Calculated properties

RhGa3 [Cmcm]; r2SCAN meta-GGA (remark: metallic, and in good metals electrons carry most of the heat); electronic thermal conductivity by Wiedemann Franz at 300 K: 22 W/(m K); bulk over shear modulus: 2.76; longitudinal sound speed: 4.49 km/s; transverse sound speed: 2.22 km/s; mean sound speed: 2.49 km/s; Debye temperature: 297 K; minimum lattice thermal conductivity: 0.80 W/(m K)
Ba2InGa3 [Cm, #8]; r2SCAN meta-GGA (remark: metallic, and in good metals electrons carry most of the heat); electronic thermal conductivity by Wiedemann Franz at 300 K (PBEsol): 21 W/(m K); bulk over shear modulus: 1.34; longitudinal sound speed: 3.50 km/s; transverse sound speed: 2.14 km/s; mean sound speed: 2.37 km/s; Debye temperature: 233 K; minimum lattice thermal conductivity: 0.47 W/(m K)
Y2B3C2 [Cmmm]; r2SCAN meta-GGA (remark: metallic, and in good metals electrons carry most of the heat); electronic thermal conductivity by Wiedemann Franz at 300 K: 34 W/(m K); bulk over shear modulus: 2.50; longitudinal sound speed: 7.20 km/s; transverse sound speed: 3.68 km/s; mean sound speed: 4.12 km/s; Debye temperature: 534 K; minimum lattice thermal conductivity: 1.5 W/(m K)
LaZrN2 [R-3m]; r2SCAN meta-GGA (remark: metallic, and in good metals electrons carry most of the heat); electronic thermal conductivity by Wiedemann Franz at 300 K: 35 W/(m K); bulk over shear modulus: 1.61; longitudinal sound speed: 6.87 km/s; transverse sound speed: 4.00 km/s; mean sound speed: 4.44 km/s; Debye temperature: 541 K; minimum lattice thermal conductivity: 1.4 W/(m K)
WC-type molybdenum phosphide; r2SCAN meta-GGA (remark: metallic, and in good metals electrons carry most of the heat); electronic thermal conductivity by Wiedemann Franz at 300 K: 66 W/(m K); bulk over shear modulus: 1.58; longitudinal sound speed: 7.63 km/s; transverse sound speed: 4.47 km/s; mean sound speed: 4.96 km/s; Debye temperature: 607 K; minimum lattice thermal conductivity: 1.6 W/(m K) [lab value: Debye temperature 573 K (hexagonal WC-type, single crystal, calorimetric, specific heat)]
BaLaN4 [C2, #5]; r2SCAN meta-GGA (remark: metallic, and in good metals electrons carry most of the heat); electronic thermal conductivity by Wiedemann Franz at 300 K: 29 W/(m K); bulk over shear modulus: 2.25; longitudinal sound speed: 4.75 km/s; transverse sound speed: 2.51 km/s; mean sound speed: 2.81 km/s; Debye temperature: 330 K; minimum lattice thermal conductivity: 0.85 W/(m K)
La2Mg2Sb2N [I4/mmm, #139]; r2SCAN meta-GGA (remark: metallic, and in good metals electrons carry most of the heat); electronic thermal conductivity by Wiedemann Franz at 300 K (PBEsol): 30 W/(m K); bulk over shear modulus: 1.56; longitudinal sound speed: 4.53 km/s; transverse sound speed: 2.66 km/s; mean sound speed: 2.95 km/s; Debye temperature: 304 K; minimum lattice thermal conductivity: 0.66 W/(m K)
Mg2RhAl3 [R-3m, #166]; r2SCAN meta-GGA (remark: metallic, and in good metals electrons carry most of the heat); electronic thermal conductivity by Wiedemann Franz at 300 K: 54 W/(m K); bulk over shear modulus: 1.48; longitudinal sound speed: 7.04 km/s; transverse sound speed: 4.20 km/s; mean sound speed: 4.65 km/s; Debye temperature: 542 K; minimum lattice thermal conductivity: 1.3 W/(m K)
ScMgNi4 [F-43m]; r2SCAN meta-GGA (remark: metallic, and in good metals electrons carry most of the heat); electronic thermal conductivity by Wiedemann Franz at 300 K: 60 W/(m K); bulk over shear modulus: 2.04; longitudinal sound speed: 6.19 km/s; transverse sound speed: 3.37 km/s; mean sound speed: 3.76 km/s; Debye temperature: 476 K; minimum lattice thermal conductivity: 1.3 W/(m K)
LaNiGe [I4_1md, #109]; r2SCAN meta-GGA (remark: metallic, and in good metals electrons carry most of the heat); electronic thermal conductivity by Wiedemann Franz at 300 K: 6.9 W/(m K); bulk over shear modulus: 2.78; longitudinal sound speed: 4.42 km/s; transverse sound speed: 2.18 km/s; mean sound speed: 2.45 km/s; Debye temperature: 264 K; minimum lattice thermal conductivity: 0.64 W/(m K)
Sc4InAl [P-6m2]; r2SCAN meta-GGA (remark: metallic, and in good metals electrons carry most of the heat); electronic thermal conductivity by Wiedemann Franz at 300 K: 9.9 W/(m K); bulk over shear modulus: 1.58; longitudinal sound speed: 5.76 km/s; transverse sound speed: 3.38 km/s; mean sound speed: 3.74 km/s; Debye temperature: 396 K; minimum lattice thermal conductivity: 0.88 W/(m K)
Hf2Au [I4/mmm, #139]; r2SCAN meta-GGA (remark: metallic, and in good metals electrons carry most of the heat); electronic thermal conductivity by Wiedemann Franz at 300 K: 34 W/(m K); bulk over shear modulus: 2.20; longitudinal sound speed: 3.91 km/s; transverse sound speed: 2.08 km/s; mean sound speed: 2.32 km/s; Debye temperature: 254 K; minimum lattice thermal conductivity: 0.60 W/(m K)
EuIrSn2 [Cmcm, #63]; r2SCAN meta-GGA (remark: metallic, and in good metals electrons carry most of the heat); electronic thermal conductivity by Wiedemann Franz at 300 K (PBEsol): 22 W/(m K); bulk over shear modulus: 1.87; longitudinal sound speed: 3.59 km/s; transverse sound speed: 2.00 km/s; mean sound speed: 2.23 km/s; Debye temperature: 233 K; minimum lattice thermal conductivity: 0.52 W/(m K)
CaCoSi [P4/nmm, #129]; r2SCAN+rVV10 (remark: metallic, and in good metals electrons carry most of the heat); electronic thermal conductivity by Wiedemann Franz at 300 K (r2SCAN): 36 W/(m K); bulk over shear modulus: 1.17; longitudinal sound speed: 5.18 km/s; transverse sound speed: 3.28 km/s; mean sound speed: 3.60 km/s; Debye temperature: 404 K; minimum lattice thermal conductivity: 0.92 W/(m K)
Y4CS2 [Cmmm]; r2SCAN meta-GGA (remark: metallic, and in good metals electrons carry most of the heat); electronic thermal conductivity by Wiedemann Franz at 300 K: 23 W/(m K); bulk over shear modulus: 1.50; longitudinal sound speed: 5.87 km/s; transverse sound speed: 3.49 km/s; mean sound speed: 3.86 km/s; Debye temperature: 406 K; minimum lattice thermal conductivity: 0.89 W/(m K)
Fe6GaGe [P4/mmm, #123]; r2SCAN meta-GGA (remark: metallic, and in good metals electrons carry most of the heat); electronic thermal conductivity by Wiedemann Franz at 300 K (PBEsol): 41 W/(m K); bulk over shear modulus: 2.35; longitudinal sound speed: 5.54 km/s; transverse sound speed: 2.89 km/s; mean sound speed: 3.23 km/s; Debye temperature: 419 K; minimum lattice thermal conductivity: 1.2 W/(m K)
PdPt2Zn3 [P4/mmm, #123]; r2SCAN meta-GGA (remark: metallic, and in good metals electrons carry most of the heat); electronic thermal conductivity by Wiedemann Franz at 300 K: 210 W/(m K); bulk over shear modulus: 2.66; longitudinal sound speed: 4.52 km/s; transverse sound speed: 2.26 km/s; mean sound speed: 2.53 km/s; Debye temperature: 313 K; minimum lattice thermal conductivity: 0.86 W/(m K)
BaCu2Sb2 [P4/nmm, #129]; r2SCAN meta-GGA (remark: metallic, and in good metals electrons carry most of the heat); electronic thermal conductivity by Wiedemann Franz at 300 K: 41 W/(m K); bulk over shear modulus: 2.29; longitudinal sound speed: 3.75 km/s; transverse sound speed: 1.97 km/s; mean sound speed: 2.20 km/s; Debye temperature: 228 K; minimum lattice thermal conductivity: 0.52 W/(m K) [lab value: BaCu2Sb2 (ThCr2Si2/CaBe2Ge2 intergrowth, I4/mmm): Debye temperature 246 K (single crystal, calorimetric, low-temperature heat capacity)]
Zr5CSb3 [P63/mcm]; r2SCAN meta-GGA (remark: metallic, and in good metals electrons carry most of the heat); electronic thermal conductivity by Wiedemann Franz at 300 K: 4.6 W/(m K); bulk over shear modulus: 1.83; longitudinal sound speed: 5.25 km/s; transverse sound speed: 2.95 km/s; mean sound speed: 3.29 km/s; Debye temperature: 361 K; minimum lattice thermal conductivity: 0.84 W/(m K)
GdIr2Si2 [P4/nmm]; r2SCAN meta-GGA (remark: metallic, and in good metals electrons carry most of the heat); electronic thermal conductivity by Wiedemann Franz at 300 K (PBEsol): 16 W/(m K); bulk over shear modulus: 2.58; longitudinal sound speed: 4.94 km/s; transverse sound speed: 2.50 km/s; mean sound speed: 2.80 km/s; Debye temperature: 326 K; minimum lattice thermal conductivity: 0.84 W/(m K)
Y4InN3 [P6_3/mmc, #194]; r2SCAN meta-GGA (remark: metallic, and in good metals electrons carry most of the heat); electronic thermal conductivity by Wiedemann Franz at 300 K: 25 W/(m K); bulk over shear modulus: 1.48; longitudinal sound speed: 6.13 km/s; transverse sound speed: 3.65 km/s; mean sound speed: 4.04 km/s; Debye temperature: 460 K; minimum lattice thermal conductivity: 1.1 W/(m K)
Hf3CAs [Cmcm, #63]; r2SCAN meta-GGA (remark: metallic, and in good metals electrons carry most of the heat); electronic thermal conductivity by Wiedemann Franz at 300 K: 23 W/(m K); bulk over shear modulus: 1.64; longitudinal sound speed: 4.98 km/s; transverse sound speed: 2.89 km/s; mean sound speed: 3.20 km/s; Debye temperature: 375 K; minimum lattice thermal conductivity: 0.92 W/(m K)
NbRu4Al3 [Pmmm, #47]; r2SCAN meta-GGA (remark: metallic, and in good metals electrons carry most of the heat); electronic thermal conductivity by Wiedemann Franz at 300 K: 58 W/(m K); bulk over shear modulus: 1.96; longitudinal sound speed: 6.68 km/s; transverse sound speed: 3.68 km/s; mean sound speed: 4.10 km/s; Debye temperature: 508 K; minimum lattice thermal conductivity: 1.3 W/(m K)
ZrTiB4 [P6/mmm, #191]; r2SCAN meta-GGA (remark: metallic, and in good metals electrons carry most of the heat); electronic thermal conductivity by Wiedemann Franz at 300 K: 120 W/(m K); bulk over shear modulus: 1.00; longitudinal sound speed: 10.4 km/s; transverse sound speed: 6.84 km/s; mean sound speed: 7.49 km/s; Debye temperature: 1057 K; minimum lattice thermal conductivity: 3.0 W/(m K)
Fe8N [I4/mmm, #139]; r2SCAN meta-GGA (remark: metallic, and in good metals electrons carry most of the heat); electronic thermal conductivity by Wiedemann Franz at 300 K (PBEsol): 24 W/(m K); bulk over shear modulus: 2.32; longitudinal sound speed: 6.38 km/s; transverse sound speed: 3.34 km/s; mean sound speed: 3.73 km/s; Debye temperature: 496 K; minimum lattice thermal conductivity: 1.4 W/(m K)
Pd2Be [I4/mmm, #139]; r2SCAN meta-GGA (remark: metallic, and in good metals electrons carry most of the heat); electronic thermal conductivity by Wiedemann Franz at 300 K: 210 W/(m K); bulk over shear modulus: 2.61; longitudinal sound speed: 5.28 km/s; transverse sound speed: 2.66 km/s; mean sound speed: 2.98 km/s; Debye temperature: 384 K; minimum lattice thermal conductivity: 1.1 W/(m K)
divanadium phosphide (V2P) [Pnma, #62]; r2SCAN meta-GGA (remark: metallic, and in good metals electrons carry most of the heat); electronic thermal conductivity by Wiedemann Franz at 300 K: 15 W/(m K); bulk over shear modulus: 1.92; longitudinal sound speed: 7.95 km/s; transverse sound speed: 4.41 km/s; mean sound speed: 4.91 km/s; Debye temperature: 629 K; minimum lattice thermal conductivity: 1.7 W/(m K)
GeSbTe3 [R3m, #160]; r2SCAN+rVV10 (remark: metallic, and in good metals electrons carry most of the heat); electronic thermal conductivity by Wiedemann Franz at 300 K (r2SCAN): 14 W/(m K); bulk over shear modulus: 3.06; longitudinal sound speed: 2.73 km/s; transverse sound speed: 1.30 km/s; mean sound speed: 1.46 km/s; Debye temperature: 140 K; minimum lattice thermal conductivity: 0.31 W/(m K)
Y3ZrN4 [Cmmm, #65]; r2SCAN meta-GGA (remark: metallic, and in good metals electrons carry most of the heat); electronic thermal conductivity by Wiedemann Franz at 300 K: 44 W/(m K); bulk over shear modulus: 1.34; longitudinal sound speed: 7.87 km/s; transverse sound speed: 4.81 km/s; mean sound speed: 5.31 km/s; Debye temperature: 658 K; minimum lattice thermal conductivity: 1.7 W/(m K)
Ti4InC2S [P-6m2, #187]; r2SCAN meta-GGA (remark: metallic, and in good metals electrons carry most of the heat); electronic thermal conductivity by Wiedemann Franz at 300 K: 42 W/(m K); bulk over shear modulus: 1.30; longitudinal sound speed: 7.61 km/s; transverse sound speed: 4.69 km/s; mean sound speed: 5.18 km/s; Debye temperature: 644 K; minimum lattice thermal conductivity: 1.6 W/(m K)
Ti5Al2C3 MAX phase; r2SCAN meta-GGA (remark: metallic, and in good metals electrons carry most of the heat); electronic thermal conductivity by Wiedemann Franz at 300 K: 46 W/(m K); bulk over shear modulus: 1.20; longitudinal sound speed: 8.97 km/s; transverse sound speed: 5.63 km/s; mean sound speed: 6.20 km/s; Debye temperature: 782 K; minimum lattice thermal conductivity: 2.0 W/(m K)
La2RhPtP2 [P-6m2, #187]; r2SCAN meta-GGA (remark: metallic, and in good metals electrons carry most of the heat); electronic thermal conductivity by Wiedemann Franz at 300 K: 21 W/(m K); bulk over shear modulus: 2.78; longitudinal sound speed: 4.63 km/s; transverse sound speed: 2.28 km/s; mean sound speed: 2.57 km/s; Debye temperature: 277 K; minimum lattice thermal conductivity: 0.67 W/(m K)